r2SCAN+rVV10 predicts that ordered In$_{0.5}$Al$_{0.5}$F$_3$ (R-3, No. 148) (remark: or more) has a CB to CB+1 separation ΔE at the CBM k-point of 5.00 eV and a minimum CB to CB+1 separation ΔE$_{min}$ around the CBM of 5.00 eV.
HSE06 hybrid DFT gives threefold-coordinated oxygen vacancy adjacent to Ti and Mg in polar HfO$_2$ at Δμ(O) = −4 eV a thermal ionisation energy of the first trapped electron of 2.72 eV, a U parameter of the defect centre of 1.26 eV and a binding energy (BE) of 1.95 eV.
r2SCAN+rVV10 predicts that AuCuCs$_2$S$_2$ (C2/m, No. 12) has a density of 5.23 g cm⁻³, an energy relative to competing phases of 20 meV per atom and a cohesive energy E$_c$ of 3.48 eV atom⁻¹.
PBEsol predicts that Si: silicon with 1 As and 1 B added, and 3 Si removed, structure 573b63 has an energy change from the start of -0.15 eV.
r2SCAN meta-GGA predicts that rubidium hydroxide (Pnma, No. 62) has an ε$_∞$ (r2SCAN) of 2.37.
HSE06 hybrid DFT gives Al$_2$MgGe$_2$Se$_6$ (I-42m, No. 121) a theoretical smallest valence-to-conduction band separation at the same k-point of 2.73 eV.
r2SCAN meta-GGA gives CuAu-ordered copper aluminum disulfide a theoretical bandgap of 1.96 eV. In the lab, CuAlS2 (I-42d) shows a band gap of 3.5 eV (optical absorption and thermoreflectance).
r2SCAN+rVV10 predicts that AlReHf$_2$(110) surface (Fm-3m, No. 225) has an E$_{vac}$ − E$_F$ of 4.53 eV.
r2SCAN+rVV10 gives ThBeP2 (I-42d) a theoretical bandgap of 0.00 eV.
r2SCAN meta-GGA predicts that Hf$_4$CS(0001) surface (P6$_3$/mmc, No. 194) (another cut) has an E$_{surf}$ of 2.13 J m-2.
HSE06 hybrid DFT predicts that cesium magnesium chloride (R-3m, No. 166) has a theoretical bandgap of 6.55 eV. Measurements on CsMgCl3 (P63/mmc) find a band gap of 8.5 eV.
GGA-PBE gives the Lu$_3$Si$_5$/Si interface at a doping concentration of 3 × 10²⁰ cm⁻³ an interfacial separation energy of 2.56 J m-2.